DFT results

| Crystal | Symmetry | System | Method | Remark | Result | experimental value |
|---|---|---|---|---|---|---|
| Hf1 N6 Ti2 V3 | C2/m, no. 12 | - | DFT-r2SCAN | - | enthalpy of formation -1.58 eV/atom | - |
| CdCuO2 | P4/mmm | on the lattice of CaCuO2 | DFT-r2SCAN | - | density of states within about 0.2 eV of the Fermi energy 0.174 states/eV per atom; ⟨v$_F$⟩ 6.639 10⁵ m/s | - |
| ordered Zr$_{0.5}$Hf$_{0.5}$N | P$\bar{6}$m2, no. 187 | - | DFT-PBE | - | frequency of the lowest Γ-point optical mode (negative values denote imaginary frequencies) 147.4 1/cm | - |
| Al2 B4 N5 P1 | P3m1, no. 156 | external pressure of 1.5 GPa | rev-vdW-DF2 | - | V/N 11.3 Å^3/atom | - |
| Pt2 Si3 V1 | Pmc2$_1$, no. 26 | - | DFT-PBE | - | V/N 14.5 Å^3/atom | - |
| CrSi2-type TaGe$_2$ | - | +1% [0001] uniaxial strain, lateral dimensions fixed | DFT-PBEsol | - | density of states within about 0.2 eV of the Fermi energy 0.379 states/eV per atom; strain energy 2.035 meV per atom; σ (uniaxial, tension positive) 4.176 GPa | - |
| Al3 As2 Ga1 Sb2 | Fmm2, no. 42 | under biaxial strain of -0.8% in the (001) plane | HSE06@PBE | - | calculated direct gap E$_g$,dir 1.093 eV | - |
| Cu2 O4 Zn1 | I4$_1$/amd, no. 141 | - | DFT-r2SCAN | without LO-TO splitting | highest phonon wavenumber at q = 0 (without LO–TO splitting) 696 1/cm | - |
| cubic GaP | - | at the lattice parameters of AlP | WC | - | calculated band gap 1.42 eV | unstrained GaP (sphalerite, F-43m): band gap = 2.24 eV (298 K) |
| rock-salt SnTe | Fm-3m | - | B3PW91 | - | calculated band gap 0.31 eV | band gap = 0.2 eV |
| rock-salt BaSe | - | +3.6% [111] uniaxial strain, lateral dimensions fixed | PET-OMat-S (machine-learned potential) | - | strain energy 8.265 meV per atom; σ (uniaxial, tension positive) 1.955 GPa | - |
| gamma′-Pt$_3$Al | - | - | DFT-PBEsol | - | enthalpy of formation -0.71 eV/atom | Pt3Al (P4/mbm): formation enthalpy = -280 kJ/mol (quoted from the de Boer 1988 and Pretorius 1991 compilations) |
| Cd1 Co1 Cr4 O8 | F$\bar{4}$3m, no. 216 | at the lattice parameters of CoZnCr$_4$O$_8$ | LDA+U | - | net magnetization 1.07 μB/atom | - |
| spinel Sn$_3$N$_4$ | Fd$\bar{3}$m, no. 227 | external pressure of 3 GPa | DFT (LDA) | - | effective mass of electrons 0.13 m_e | - |
| Hg2 O4 S1 | P2/c, no. 13 | -3% biaxial strain parallel to (001), zero out-of-plane strain | rev-vdW-DF2 | - | reciprocal of the direction-averaged inverse hole effective mass 0.494 m_e; strain energy 12.16 meV per atom; mean in-plane stress σ$_∥$ (positive = tensile) -3.553 GPa | - |
| Al2 Ga4 P3 Sb3 | P$\bar{4}$m2, no. 115 | P$\bar{4}$m2-ordered, unlike-pair fraction 44% | MACE-MPA-0+D3(BJ) (machine-learned potential) | - | enthalpy of formation -0.23 eV/atom | - |
| N4 Pb1 Si2 | P2$_1$/m, no. 11 | - | GFN1-xTB (tight binding) | - | transverse acoustic velocity v$_T$ in polycrystalline form 2.828 km/s; Debye temperature from elastic constants 393.4 K | - |
| In4BrSe2S | Cm | - | MACE-MPA-0 (machine-learned potential) | without LO-TO splitting | highest phonon wavenumber at q = 0 (without LO–TO splitting) 270 1/cm | - |
| ordered Hf$_{0.5}$Zr$_{0.5}$O$_2$ | P$\bar{4}$m2, no. 115 | uniaxial strain ∥ [110]: +0.8% | DFT-PBE | - | V/N 11.4 Å^3/atom | - |
| Cs2Cd2Cl3I3 | P-4m2 | - | DFT-PBE | - | frequency of the lowest Γ-point optical mode (negative values denote imaginary frequencies) -71.12 1/cm | - |
| TaNbP2 | Pmm2 | -1.5% biaxial strain in the (010) plane | DFT-r2SCAN | - | unit-cell edge length a 3.280 Å; unit-cell parameter b 3.372 Å; unit cell dimension c 11.25 Å; D$_{calc}$ 8.960 g/cm³; ⟨d$_{NN}$⟩ 2.514 Å; minimum first-shell distance around Nb 2.510 Å | - |
| Mo1 Nb3 W2 | P3m1, no. 156 | uniaxial strain ∥ [11$\bar{2}$0]: -1.6% | PET-OMat-S (machine-learned potential) | - | V/N 17.0 Å^3/atom | - |
| F7 Fe4 O1 | Pc, no. 7 | - | DFT-r2SCAN | - | net magnetization 0.00 μB/atom | - |
| ordered Ga$_{0.8}$Al$_{0.2}$As | Imm2, no. 44 | uniaxial strain ∥ [100]: -2.25% | SevenNet-0 (machine-learned potential) | - | strain energy 2.874 meV per atom; σ (uniaxial, tension positive) -1.719 GPa | - |